First-principles data

Compound  Symmetry  System  Method  Result  lab value
CaSnP2O8  C2/m  -  r2SCAN+D3(BJ)-ATM  formation enthalpy -2.6 eV/atom  -
Mg4SnSe2Te3  #160  (0001) biaxial strain, ε_∥ = +2%, ε_⊥ = 0  DFT (r2SCAN)  average nearest-neighbor distance 2.944 Å; minimum distance from Te to its nearest neighbors 2.972 Å; distance from tellurium to the furthest atom in its first coordination sphere 3.169 Å  -
MgLu2SiO6  #148  -  DFT-PBEsol  compression modulus 155 GPa  -
IrSnTe4  #12  under uniaxial strain of +4.5% in the [001] direction  rev-vdW-DF2  DOS near E_F (about ±0.2 eV) 0.469 states/eV per atom  -
WNbCSn  #187  -  PET-MAD-S 1.6 (machine-learned potential)  second-order elastic constant C44 92.03 GPa; ν_H 0.285; isotropic aggregate V_P 4.796 km/s; transverse acoustic velocity v_T in polycrystalline form 2.627 km/s; Debye characteristic temperature from elastic data 351.8 K  -
SnPb6Si  #156  -  DFT (r2SCAN)  density 7.596 g/cc; average nearest-neighbor distance 2.857 Å; cell parameter a 4.721 Å; cell length c 15.74 Å; average of the 4 shortest interatomic distances from the Pb site 2.947 Å  -
SrBi2ZrO6  #146  pressure: 6 GPa  AM05  computed band gap 3.1 eV  -
LiNi2P2  I4/mmm  +1.5% biaxial strain in the (001) plane  PET-OMat-S (machine-learned potential)  volume 13 A^3/atom  unstrained LiNi2P2 (I4/mmm): volume = 13.04 Å³/atom (diffraction)
YScIn2N4  #99  under uniaxial strain of -1% in the [001] direction  rSCAN  computed E_g (direct) 1.071 eV  -
Lu4O4H3F  Pm  -  DFT-PBEsol  compression modulus 133 GPa  -
delta-AuSn  -  ε_biax = +1.2% in the (0001) plane  hybrid DFT (HSE06)  computed band gap 0.0 eV  unstrained AuSn (B8_1, P63/mmc): band gap = 0 eV (a metal, no gap)
Ca5Mg  #123  -  hybrid DFT (HSE06)  DOS near E_F (about ±0.2 eV) 0.924 states/eV per atom  -
CaYAuAg  F-43m  -  MACE-MPA-0 (machine-learned potential)  compression modulus 54 GPa  -
LaAgZn2  Fm-3m  -  DFT (r2SCAN)  DOS near E_F (about ±0.2 eV) 0.402 states/eV per atom; Fermi velocity averaged over the Fermi surface 4.902 10⁵ m/s; Drude ħω_p (rms average over x, y and z) 3.487 eV; direction-averaged ρλ 22.67 10⁻¹⁶ Ω m²  -
V5Mo2  #139  pressure: 10 GPa  TPSS  DOS near E_F (about ±0.2 eV) 1.142 states/eV per atom  -
SrAg5  #191  ε_biax = +1.5% in the (11-20) plane  LAK  DOS near E_F (about ±0.2 eV) 0.398 states/eV per atom  -